Simulation summary

| compound | space group | case | expt. | functional | remark | result |
|---|---|---|---|---|---|---|
| Ti₂GaC | R3m | - | - | GAM | - | density of states within about 0.2 eV of the Fermi level 0.324 states/eV per atom; mean Fermi velocity 4.465 10⁵ m/s |
| TaVMo | Imma | +1.2% shear strain between [010] and [001] | - | HSE06 hybrid DFT | - | density of states within about 0.2 eV of the Fermi level 0.363 states/eV per atom; energy relative to the unstrained cell 0.636 meV/atom; shear stress 1.074 GPa |
| Mn₃Sn | P6₃/mmc | - | ordered moment = 3 μB (for Mn, by neutron diffraction) | WC | - | density of states within about 0.2 eV of the Fermi level 0.917 states/eV per atom; spin polarisation near the Fermi level 11.44 %; largest spin moment on one atom 1.729 μB |
| TiZnAl | P63/mmc | +1% uniaxial strain along [1-100] | - | HSE06 hybrid DFT | doubtful | density of states within about 0.2 eV of the Fermi level 0.204 states/eV per atom |